When ZrSi3C2Ge2 in Pmm2, orthorhombic is calculated with GGA-PBEsol, the mean density of states in a window of roughly ±0.2 eV centred on EF is 0.352 states/eV per atom.
We ran PET-OMAD-S+D3(BJ) (machine-learned potential) on BeSbSe3 in R-3, rhombohedral and found that its elastic constant C44 is 10.15 GPa and its isotropic Poisson ratio (VRH) is 0.325.
We ran rev-vdW-DF2 on alpha-germanium selenide in Pnma, orthorhombic (-0.75% axial strain in the [001] direction) and found that its direction-averaged hole mass mh (harmonic mean) is 0.317 m0.
When vacancy-ordered double perovskite Cs2PdI6 (-1% axial strain in the [110] direction) is calculated with GGA-PBEsol (remark: without LO-TO splitting), the highest optical phonon frequency at Γ is 201 cm^-1.
When 2H-SiC in P63mc (-0.5% biaxial strain in the (0001) plane) is calculated with GGA-PBE (remark: without LO-TO splitting), the highest optical phonon frequency at Γ is 820 cm^-1. When unstrained SiC (3-layer polytype, F-43m) is measured, the highest zone-centre phonon is 795 cm⁻¹ (Raman).
We ran HSE06@PBE on Ba2AlTaO6 in Fm-3m (started as Fm-3m) and found that its theoretical minimum direct energy gap is 5.478 eV.
When carobbiite (potassium fluoride) is calculated with PBEsol+D3(BJ), the theoretical VBM–CBM gap is 6.4 eV. Experiment gives it a band gap of 10.5 eV.
When rock-salt CsH in Fm-3m is calculated with GGA-PBE, the low-frequency dielectric constant is 11.
When a sheet of ScSbSeTe2 is calculated with r²SCAN, the me* is 0.27 m0.
When Rb2BiPb3 in R-3m, rhombohedral is calculated with revPBE (remark: doubtful), the mean density of states in a window of roughly ±0.2 eV centred on EF is 0.536 states/eV per atom.
We ran r²SCAN on SnSi3C2Ge2 in Pmm2, orthorhombic ((001)-plane biaxial strain: +2%) and found that its average volume per atom is 17 Å³ per atom.
We ran GGA-PBEsol on Ti3VO8 in C222, orthorhombic (-1% axial strain in the [100] direction) and found that its net spin moment is 0.1 μB per atom.
When a sheet of CdMnCl4 (+1% uniaxial strain in its plane, at right angles to a shortest lattice vector) is calculated with GGA-PBEsol, the resulting in-plane strain in the transverse direction is -0.313 %.
We ran SevenNet-0 (machine-learned potential) on Mo3CrN4 in P-6m2, hexagonal ((0001)-plane biaxial strain: +1.6%) and found that its energy relative to the unstrained structure is 7.746 meV atom⁻¹ and its mean biaxial stress (tension positive) is 7.176 GPa.
When Pt2S3Se in P3m1 (on the lattice of Sn2S3Se) is calculated with PBE+D3(BJ) (remark: doubtful: the gap is so narrow that the bands may be inverted), the me* is 0.58 m0.
When TaMnRuAl in F-43m, cubic ((001)-plane biaxial strain: -0.5%) is calculated with GGA-PBE, the mean density of states in a window of roughly ±0.2 eV centred on EF is 0.833 states/eV per atom, the Fermi velocity averaged over the Fermi surface is 2.108 10⁵ m/s, the spin polarization around the Fermi energy is -88.67 %, the highest spin magnetic moment among all atomic sites is 0.955 Bohr magnetons, the energy relative to the unstrained structure is 0.771 meV atom⁻¹ and the mean biaxial stress (tension positive) is -1.826 GPa.
When zinc-blende aluminum phosphide in F-43m, cubic ((001)-plane biaxial strain: -1.6%) is calculated with GGA-PBE, the softest optical mode frequency at q = 0 (negative if unstable) is 434.4 cm^-1.
We ran SevenNet-0 (machine-learned potential) on Sr2RuNbO6 in C2/m, monoclinic (remark: without LO-TO splitting) and found that its highest optical phonon frequency at Γ is 708 cm^-1.
When TiPt3Si4 in Pm, monoclinic (3 GPa) is calculated with GGA-PBE, the mean density of states in a window of roughly ±0.2 eV centred on EF is 0.567 states/eV per atom.
When Cr2FeRuN in P4/mmm, tetragonal is calculated with SevenNet-l3i5 (machine-learned potential), the bulk elastic modulus is 157 GPa.
When Zr2Ag in I4/mmm (at 1.5 GPa) is calculated with GGA-PBEsol, the mean density of states in a window of roughly ±0.2 eV centred on EF is 0.664 states/eV per atom, the Fermi velocity averaged over the Fermi surface is 4.115 10⁵ m/s, the ħω_p (directional average) is 4.290 eV, the intraband plasma frequency ωp (E ∥ ab) is 4.127 eV, the Drude ħω_p (c-axis component) is 4.597 eV and the product of resistivity and electron mean free path, averaged over directions is 13.33 10⁻¹⁶ Ω m².
When nevskite (bismuth monoselenide) in P-3m1, trigonal is calculated with PET-OMAD-S (machine-learned potential) (remark: doubtful: it includes the strain energy of another functional's geometry), the formation energy per atom is -0.3 eV atom⁻¹. In the lab, it shows a formation enthalpy of -48.1 kJ/mol (298.15 K, direct synthesis calorimetry).
We ran GGA-PBE on HgAl2Te4 in I-4, tetragonal and found that its direction-averaged hole mass mh (harmonic mean) is 0.257 m0.
When nickel phosphorus trisulfide (NiPS3) in C2/m, monoclinic ((001)-plane biaxial strain: +1%) is calculated with r2SCAN+rVV10, the distance from P to its farthest first-shell neighbor is 2.158 Å and the out-of-plane strain normal to (001) is -0.373 %.
When Ti3Nb in Pm-3m, cubic is calculated with GGA-PBE, the unit cell dimension a is 4.129 Å, the volumetric mass density is 5.578 g/cm^3, the nearest-neighbor distance averaged over all atoms is 2.920 Å and the shortest interatomic distance involving Nb is 2.920 Å.
We ran r2SCAN+rVV10 on Nb2ZrMoO8 in Pmm2, orthorhombic (-3% axial strain in the [010] direction) and found that its mean density of states in a window of roughly ±0.4 eV centred on EF is 0.817 states/eV per atom.
When PtAl3 in P4/mmm is calculated with GGA-PBEsol, the average volume per atom is 15 Å³ per atom.
We ran GGA-PBEsol on a two-dimensional structure of ZnSnBr6 and found that its ionization potential (IP) is 7.1 eV.
When HfNiGe in F-43m, cubic ((001)-plane biaxial strain: -2%) is calculated with GGA-PBEsol, the volumetric mass density is 10.90 g/cm^3, the nearest-neighbor distance averaged over all atoms is 2.484 Å, the shortest Hf–X distance (X in the first shell) is 2.484 Å, the distance from Hf to its farthest first-shell neighbor is 2.484 Å and the out-of-plane strain normal to (001) is 1.585 %.
We ran GGA-PBEsol on YSc4N5 in R-3m, rhombohedral ((10-10)-plane biaxial strain: -1.6%) and found that its out-of-plane strain normal to (10-10) is 0.821 %.
We ran PET-OMAD-S (machine-learned potential) on wurtzite InAs in P63mc and found that its average volume per atom is 28 Å³ per atom. Experiment gives InAs (F-43m) a volume of 27.79 Å³/atom (diffraction).
When Cs4GaVAs4 in I222, orthorhombic ((010)-plane biaxial strain: -3.6%) is calculated with GGA-PBEsol, the unit cell dimension a is 5.994 Å, the lattice parameter b is 8.101 Å, the unit cell dimension c is 13.90 Å, the volumetric mass density is 4.685 g/cm^3, the nearest-neighbor distance averaged over all atoms is 2.783 Å and the shortest As–X distance (X in the first shell) is 2.367 Å.